Computed values

Compound & Symmetry & Case & Theory & Remark & Result & experiment \\
\hline
delta-TaNO & - & (001) plane strained biaxially by -1.5% & LC-ωPBE & - & calculated band gap 7.9 eV & unstrained TaNO (P21/c): band gap 2.4 eV (powder, diffuse reflectance) \\
Ag3NbS4 & No. 217 & - & AM05 & doubtful & ε∞ (isotropic average) 11.48; static refractive index n(0) averaged over directions 3.388 & - \\
La2Ni2Sn & No. 71 & - & PET-OMat-S (machine-learned potential) & - & E_form -0.5 eV per atom & - \\
Ni2Cu3 & No. 12 & - & DFT (PBEsol) & - & E_form 0.0 eV per atom & - \\